DFT results

ordered AgCNTe0.75S0.25 (Pm) by hybrid DFT (HSE06) → photon energy at which the absorption coefficient reaches 10 μm⁻¹ 3.457 eV, reflectance at 589 nm 14.66 %, n at 589 nm 2.241, n at 193 nm 1.620, k (193 nm) 1.395
2H delafossite copper gallium oxide, +1% uniaxial strain along [0001] by DFT (PBEsol) (remark: without LO-TO splitting) → ω_max(Γ) 731 cm⁻¹ [experiment: unstrained CuGaO2 (rhombohedral delafossite, R-3m): highest zone-centre phonon = 729 cm⁻¹ (Raman spectroscopy)]
Sr4Zr3O10 (I4/mmm) by rigid-ion Morse (force field) → G_Hill 79.94 GPa, E_VRH 203.3 GPa, elastic modulus C11 353.7 GPa, elastic modulus C12 59.90 GPa, elastic modulus C13 60.04 GPa, elastic modulus C33 275.5 GPa
ordered In0.25Al0.75Sb0.25As0.75 (P3m1), +1% biaxial strain in the (0001) plane by hybrid DFT (HSE06) → relative change in the (0001) interplanar spacing -0.450 %
ordered Mo0.75W0.25Se3 (Cm) by SCAN+rVV10 → median optical transition energy 2.250 eV
Y5ScNi2Zn4 (C2/m), +3% biaxial strain in the (001) plane by DFT (PBEsol) → volume per atom 20.8 Å³ per atom
Ag2Al (Pmmn), -1% biaxial strain in the (001) plane by DFT (r2SCAN) → N(E) within ~0.2 eV of E_F 0.293 states/eV per atom, E_strain 1.474 meV atom⁻¹, average of the two in-plane principal stresses (tension taken as positive) -1.612 GPa
Ti4NiAg (P4/mmm), -1% biaxial strain in the (110) plane by r2SCAN+rVV10 → N(E) within ~0.2 eV of E_F 0.630 states/eV per atom, E_strain 1.484 meV atom⁻¹, average of the two in-plane principal stresses (tension taken as positive) -1.710 GPa
Cu3Se2 (R32), at 4 GPa by DFT (LDA) → N(E) within ~0.2 eV of E_F 0.819 states/eV per atom
ordered Sn2PbS1.5Te1.5 (Pm) by DFT (r2SCAN) (remark: doubtful: the gap is so narrow that the bands may be inverted) → m_e* 0.13 m_e
BaSrHfS4 (Cmcm) by DFT (PBEsol) (remark: doubtful) → m_e* 0.23 m_e
CGeSi3 (Imm2) by vdW-DF2 (remark: doubtful: it includes the strain energy of another functional's geometry) → ΔH_f 0.25 eV/atom
Pb3Hg3SeTe5 (Cm) by DFT (PBEsol) (remark: doubtful) → m_e* 0.23 m_e
C9H6CrO3 (P21/m) by HSE06+D3 → computed electronic band gap 4.30 eV
DyFe3B2 (P6/mmm) by hybrid DFT (HSE06) → computed electronic band gap 0.00 eV
La2AgSi (Fm-3m) by DFT (r2SCAN) → volume per atom 26.7 Å³ per atom
MgLaCo2Sb2 (P-3m1) by PET-OMat-S (machine-learned potential) → volume per atom 20.3 Å³ per atom
Be4Hg3S6Se (R3m) by DFT (PBEsol) → hole effective mass m_h* harmonically averaged over directions 0.431 m_e
ordered In0.6Ga0.4As (C2), -1.2% biaxial strain in the (100) plane by DFT (PBEsol) → volume per atom 25.6 Å³ per atom
calcium-ferrite-type CaV2O4 by DFT (PBEsol) → spin polarization ratio near the Fermi energy 88.23 %, max. atomic spin moment m_s 1.482 μB [experiment: ordered moment = 1.06 μB (CaFe2O4 type, powder, for V, 4.2 K, neutron diffraction)]
FePdNi (Imm2) by DFT (LDA) → net spin moment 1.23 μB/atom
LiErNiSn (F-43m) by DFT (PBEsol) → volume per atom 16.8 Å³ per atom
MgCu2Ga (I-4m2) by rVV10 → N(E) within ~0.2 eV of E_F 0.313 states/eV per atom, ⟨v_F⟩ 8.544 10⁵ m/s
RbBe4As2P (C2/m) by DFT (r2SCAN) → hole effective mass m_h* harmonically averaged over directions 0.345 m_e
Hf2PdSi2 (P4/mbm) by DFT (r2SCAN) → volume per atom 16.4 Å³ per atom
In7P3As3Sb (Imm2), +1.12% shear strain between [100] and [001] by DFT (r2SCAN) → mean distance to the closest neighbouring atom 2.612 angstrom, shortest As nearest-neighbour distance 2.634 angstrom, distance from arsenic to the furthest atom in its first coordination sphere 2.647 angstrom
Ge2Bi2S5 (P3m1), P3m1 order with 21% unlike pairs by DFT (LDA) (remark: doubtful: it includes the strain energy of another functional's geometry) → relative energy vs. the P-3m1 ordering with 29% heteroatomic pairs 46.59 meV atom⁻¹
RhSn2 (I4/mcm) by hybrid DFT (HSE06) → computed electronic band gap 0.00 eV [experiment: band gap = 0 eV (C16, a metal, no gap)]
RbCl2 (I4/mmm), +3% biaxial strain in the (110) plane by hybrid DFT (HSE06) → volume per atom 40.9 Å³ per atom
MgFeF6 (R-3) by optPBE-vdW → spin polarization ratio near the Fermi energy -100 %, max. atomic spin moment m_s 1.691 μB
ScMnNS (P4/mmm) by DFT (PBEsol) → longitudinal sound velocity v_l (polycrystalline) 7.160 km/s, isotropic aggregate V_S 4.304 km/s, Debye temperature from elastic wave velocities 602.2 K
ordered Hf0.5Ti0.5NiSi (R3m), -1.5% biaxial strain in the (0001) plane by DFT (LDA) → computed minimum direct band gap 0.991 eV